ordered Mg0.5Cd0.5S (R-3m) was studied in PET-OMat-S (machine-learned potential), where its mean atomic volume equals 19 Å3/atom.
Within HSE06, a 2D slab of GeSe is found to have a theoretical direct gap Eg,dir of 1.253 eV.
monoclinic WP2 (-1.2% uniaxial strain along [001]) was studied in PBE, where its electronic density of states near the Fermi level (within about 0.2 eV) equals 0.315 states/eV per atom, its E(ε) − E(0) equals 2.045 meV atom⁻¹ and its stress along the uniaxial loading direction (positive for tension) equals -3.413 GPa.
Within PBEsol, Ba3SnTi2O9 (Cmmm) is found to have a formation energy from the elements of -2.9 eV/atom.
Within GFN1-xTB (tight binding), Al5P2As2Sb (Imm2) (remark: without LO-TO splitting) is found to have an ω_max(Γ) of 417 cm-1.
A 2D slab of Bi2S3 (+2.4% biaxial strain in its plane) was studied in PBEsol, where its theoretical band-gap energy equals 0.8 eV.
ordered In0.125Al0.875N (Cmmm) was studied in PBEsol, where its volumetric mass density equals 4.865 g/cm3, its mean nearest-neighbor separation equals 2.009 Å, its cell parameter a equals 5.851 Å, its lattice parameter b equals 8.271 Å, its c equals 5.865 Å and its average distance from the In site to its 6 nearest neighbors equals 2.178 Å.
Within GFN1-xTB (tight binding), zinc blende AlP (F-43m) is found to have a mean atomic volume of 22 Å3/atom.
Within SCAN, LuScTa2O8 (P2) (remark: doubtful: it includes the strain energy of another functional's geometry) is found to have a formation energy from the elements of -3.6 eV/atom.
Within HSE06@PBE, β-Si3N4 (+3% shear strain between [1-100] and [11-20]) is found to have a theoretical direct gap Eg,dir of 5.955 eV. When unstrained Si3N4 (γ, spinel, Fd-3m) is measured, the band gap is 5.05 eV.
La4Sb3 (I-43d) was studied in r2SCAN, where its mean atomic volume equals 33 Å3/atom. As measured, it has a volume of 32.08 Å³/atom (diffraction).
HfGe5N8 (I-4) was studied in PET-MAD-S 1.6 (machine-learned potential), where its lowest zone-center optical phonon frequency (negative if imaginary) equals 78.01 cm-1.
Within r2SCAN, TiSiO4 (P-3m1) (on the lattice of GeSiO4) is found to have a mean nearest-neighbor separation of 1.645 Å and an average distance from the Ti site to its 4 nearest neighbors of 1.731 Å.
MnZnHf2O6 (R3) was studied in PBEsol, where its largest local spin magnetic moment μ_spin equals 4.342 μ_B.
Within PBE, CoPt2Ni (Cmmm) is found to have a mean atomic volume of 13 Å3/atom.
Ni3Sn2Bi2 (C2/m) (+4.5% biaxial strain in the (001) plane, other dimensions held) was studied in PBEsol, where its electronic density of states near the Fermi level (within about 0.2 eV) equals 0.547 states/eV per atom, its E(ε) − E(0) equals 44.55 meV atom⁻¹ and its direction-averaged in-plane stress σip (positive for tension) equals 7.445 GPa.
Within PW91, HfZrNbN3 (I4mm) (+3% biaxial strain in the (001) plane) is found to have an electronic density of states near the Fermi level (within about 0.2 eV) of 0.394 states/eV per atom.
Within PET-OMat-S (machine-learned potential), W3TlO9 (P6mm) (-3.6% biaxial strain in the (10-10) plane, other dimensions held) (remark: doubtful) is found to have an E(ε) − E(0) of 57.88 meV atom⁻¹ and a direction-averaged in-plane stress σip (positive for tension) of -18.84 GPa.
RuNi3CuAl5 (P4mm) was studied in PBEsol, where its mean atomic volume equals 12 Å3/atom.
SnPbSeTe (P21/m) (+1.2% biaxial strain in the (100) plane) was studied in PET-OMAD-S (machine-learned potential), where its E(ε) − E(0) equals 1.981 meV atom⁻¹ and its direction-averaged in-plane stress σip (positive for tension) equals 0.893 GPa.
Within PET-OMat-S (machine-learned potential), CoPdNi2Si8 (Cm) is found to have a bulk modulus B of 145 GPa.
Within LDA, K2NiF4-type Ca2SiO4 (-1% biaxial strain in the (110) plane) (remark: doubtful) is found to have a directional harmonic mean hole mass ⟨1/mh*⟩⁻¹ of 1.112 m0.
Pb2HfTiO6 (P4mm) was studied in rev-vdW-DF2, where its directional harmonic mean hole mass ⟨1/mh*⟩⁻¹ equals 0.558 m0.
Fe2Ni (P-3m1) (+1.5% biaxial strain in the (10-10) plane, other dimensions held) was studied in PBEsol (remark: doubtful), where its E(ε) − E(0) equals 6.141 meV atom⁻¹.